DFT results

[AM05] Mn3Si (trimanganese silicide) (Fm-3m), uniaxial strain ε = -3.6% along [001]: density of electronic states g(E) within roughly 0.2 eV on either side of the Fermi level = 1.122 states/eV per atom, ⟨vF⟩ = 1.743 10⁵ m/s, spin polarization near EF = 58.54 %, max. atomic spin moment ms = 1.944 Bohr magnetons, E(ε) − E(0) = 8.917 meV atom⁻¹, σ (uniaxial, tension positive) = -6.836 GPa [observed: unstrained Mn3Si (Fm-3m): ordered moment 0.19 μB (single crystal, for Mn, single-crystal neutron diffraction)]
[DFT (r2SCAN)] CoLi2Sr2O2S2 (I4/mmm), uniaxial strain ε = +1.5% along [001]: density of electronic states g(E) within roughly 0.2 eV on either side of the Fermi level = 0.225 states/eV per atom, spin polarization near EF = -75.89 %, max. atomic spin moment ms = 2.200 Bohr magnetons, E(ε) − E(0) = 0.730 meV atom⁻¹, σ (uniaxial, tension positive) = 1.175 GPa
[DFT-PBEsol] Al3Ru2 (I4/mmm), applied [100]–[001] shear of +1.12%: density of electronic states g(E) within roughly 0.2 eV on either side of the Fermi level = 0.280 states/eV per atom, E(ε) − E(0) = 0.644 meV atom⁻¹, τ = 1.357 GPa
[DFT (r2SCAN)] La2MnO4 (I4/mmm) (remark: not the ground state): density of electronic states g(E) within roughly 0.2 eV on either side of the Fermi level = 0.333 states/eV per atom, spin polarization near EF = -81.02 %, max. atomic spin moment ms = 3.892 Bohr magnetons
[DFT-PBEsol] AlGa2ZnCa (I-4m2), (001)-plane biaxial strain: +1.5%: density of electronic states g(E) within roughly 0.2 eV on either side of the Fermi level = 0.223 states/eV per atom, E(ε) − E(0) = 3.373 meV atom⁻¹, mean in-plane stress σ∥ (positive = tensile) = 1.914 GPa
[r²SCAN+SOC] LaPt4Al3 (R-3m): density of electronic states g(E) within roughly 0.2 eV on either side of the Fermi level = 0.260 states/eV per atom
[r²SCAN+rVV10] AgTiHf2 (P4/mmm): density of electronic states g(E) within roughly 0.2 eV on either side of the Fermi level = 0.836 states/eV per atom, ⟨vF⟩ = 2.713 10⁵ m/s
[DFT-PBEsol] MoSrF6 (C2/m), (100)-plane biaxial strain: -0.75%: density of electronic states g(E) within roughly 0.2 eV on either side of the Fermi level = 0.924 states/eV per atom, spin polarization near EF = 100 %, max. atomic spin moment ms = 1.644 Bohr magnetons, E(ε) − E(0) = 0.766 meV atom⁻¹, mean in-plane stress σ∥ (positive = tensile) = -0.651 GPa
[r²SCAN+SOC] AuNbTi (P4/nmm): density of electronic states g(E) within roughly 0.2 eV on either side of the Fermi level = 0.867 states/eV per atom
[TPSS] W2Nb (C2/m): density of electronic states g(E) within roughly 0.2 eV on either side of the Fermi level = 0.457 states/eV per atom
[DFT (r2SCAN)] SnNbTiC (P63mc): density of electronic states g(E) within roughly 0.2 eV on either side of the Fermi level = 0.539 states/eV per atom
[hybrid DFT (HSE06)] RhRuSr2Ge2 (P-4m2): density of electronic states g(E) within roughly 0.2 eV on either side of the Fermi level = 0.459 states/eV per atom
[HISS] Ag2Pt5Pd (Immm), uniaxial strain ε = -0.8% along [001]: density of electronic states g(E) within roughly 0.2 eV on either side of the Fermi level = 0.608 states/eV per atom, E(ε) − E(0) = 0.525 meV atom⁻¹, σ (uniaxial, tension positive) = -1.138 GPa
[r²SCAN+SOC] BaPt5 (P6/mmm) (remark: doubtful): density of electronic states g(E) within roughly 0.2 eV on either side of the Fermi level = 0.690 states/eV per atom
[DFT (r2SCAN)] GaZn2AuBa (Imm2), at a pressure of 2 GPa: density of electronic states g(E) within roughly 0.2 eV on either side of the Fermi level = 0.451 states/eV per atom
[DFT-PBEsol] SnCuNiRh (F-43m): density of electronic states g(E) within roughly 0.2 eV on either side of the Fermi level = 0.606 states/eV per atom, ⟨vF⟩ = 4.515 10⁵ m/s
[BLYP] AuPt7 (Fm-3m): density of electronic states g(E) within roughly 0.2 eV on either side of the Fermi level = 1.493 states/eV per atom
[HSE12] Ti2CO (R3m): density of electronic states g(E) within roughly 0.2 eV on either side of the Fermi level = 0.073 states/eV per atom
[DFT (LDA)] Ta2TiWC2 (P3m1): density of electronic states g(E) within roughly 0.2 eV on either side of the Fermi level = 0.249 states/eV per atom
[MS-B86bl] ordered YPd2Sn0.5Si1.5 (Amm2): density of electronic states g(E) within roughly 0.2 eV on either side of the Fermi level = 0.427 states/eV per atom
[hybrid DFT (HSE06)] MnIrCaSi2 (I-4m2): density of electronic states g(E) within roughly 0.2 eV on either side of the Fermi level = 0.340 states/eV per atom, spin polarization near EF = 16.80 %, Hill shear modulus = 70.03 GPa, E_Hill = 167.2 GPa, C11 = 149.6 GPa, C12 = 30.21 GPa
[vdW-DF-cx] ScSn2SbS5 (R3m): density of electronic states g(E) within roughly 0.2 eV on either side of the Fermi level = 0.102 states/eV per atom
[MS-PBEl] ordered Ta0.25Nb0.75 (P2/m): density of electronic states g(E) within roughly 0.2 eV on either side of the Fermi level = 1.476 states/eV per atom, ⟨vF⟩ = 4.121 10⁵ m/s
[hybrid DFT (HSE06)] HfIr7 (Fm-3m): density of electronic states g(E) within roughly 0.2 eV on either side of the Fermi level = 0.712 states/eV per atom
[optB86b-vdW] Cu2AgNi (P4mm): density of electronic states g(E) within roughly 0.2 eV on either side of the Fermi level = 0.536 states/eV per atom, ⟨vF⟩ = 5.045 10⁵ m/s
[r²SCAN+SOC] InAgSr (C2/m): density of electronic states g(E) within roughly 0.2 eV on either side of the Fermi level = 0.510 states/eV per atom
[DFT-PBEsol] AlGa2ZnIr2Ti3 (Amm2): density of electronic states g(E) within roughly 0.2 eV on either side of the Fermi level = 0.725 states/eV per atom, Hill shear modulus = 82.99 GPa, E_Hill = 214.0 GPa, Poisson's ratio νH in the Hill approximation = 0.289, longitudinal sound velocity vl (polycrystalline) = 5.435 km/s, transverse sound velocity vt of the polycrystalline aggregate = 2.960 km/s
[OFR2] Ga3ZnY3Ge2 (P-62m): density of electronic states g(E) within roughly 0.2 eV on either side of the Fermi level = 0.339 states/eV per atom
[rVV10] ordered PtSSe0.5Te0.5 (Pm), applied [010]–[100] shear of +0.75%: density of electronic states g(E) within roughly 0.2 eV on either side of the Fermi level = 0.243 states/eV per atom, E(ε) − E(0) = 0.116 meV atom⁻¹, τ = 0.231 GPa
[LAK] Mo4W3Ta (Pmmm), (100)-plane biaxial strain: -1.5%: density of electronic states g(E) within roughly 0.2 eV on either side of the Fermi level = 0.439 states/eV per atom
[r²SCAN+SOC] InMgCa (P4/nmm), at a pressure of 2 GPa: density of electronic states g(E) within roughly 0.2 eV on either side of the Fermi level = 0.382 states/eV per atom
[hybrid DFT (HSE06)] Rh2PdZn3 (P4/mmm), -0.5% biaxial strain in the (100) plane: density of electronic states g(E) within roughly 0.2 eV on either side of the Fermi level = 0.289 states/eV per atom, E(ε) − E(0) = 0.457 meV atom⁻¹, mean in-plane stress σ∥ (positive = tensile) = -1.128 GPa